Formula & Space group & Case & Functional & Remark & Result & measured \\
\hline
V2RhSi2 & P4/mbm & - & PET-OMat-S (machine-learned potential) & - & min. optical phonon freq. at Γ (imag. as negative) 117.4 1/cm & - \\
K2PCl5 & I4mm & - & GGA-PBEsol & - & computed lowest direct band-gap energy E_dir 3.048 eV & - \\
Mo2GaC & R3m & - & AM05 & - & electronic density of states near the Fermi level (within about 0.2 eV) 0.533 states/eV per atom; mean Fermi speed 4.468 10⁵ m/s & - \\
P4Se3O4 & Amm2 & - & r²SCAN & - & mean atomic volume 20.3 A^3/atom & - \\
Al7N3Sb4 & R3 & - & PET-OMat-S (machine-learned potential) & - & min. optical phonon freq. at Γ (imag. as negative) 79.64 1/cm & - \\
α-TeO2 & - & (110) biaxial strain, ε = -2% & r²SCAN & - & a 4.800 angstrom; length of lattice vector c 7.549 angstrom; crystal density 6.095 g/cc; mean NN distance 1.888 angstrom; shortest center-to-vertex distance in the O coordination polyhedron 1.887 angstrom; maximum distance from O to its first-shell neighbors 2.128 angstrom & unstrained TeO2 (P43212): a = 4.811, c = 7.613 Å (powder X-ray diffraction); unstrained TeO2 (α (paratellurite), P41212): density = 6 g/cm³ (single crystal) \\
GeSn3O8 & Pmmm & - & DFT-LDA & - & computed lowest direct band-gap energy E_dir 0.565 eV & - \\
TaAgCu4 & F-43m & - & GGA-PBEsol & - & ΔE_f 0.08 eV atom⁻¹ & - \\
CuSiO3 & Pmma & - & LC-ωPBE & not the ground state & largest local magnetic moment (spin contribution) 0.770 μ_B & - \\
BaScS2F & P4/mmm & - & mTASK & - & CBM effective mass 0.45 m_0 & - \\
SrCa4CdTe6 & C2/m & - & GGA-PBEsol & - & static ε_r 18.4 & - \\
CoPt4 & I4/m & - & MACE-MPA-0 (machine-learned potential) & - & K_0 254 GPa & - \\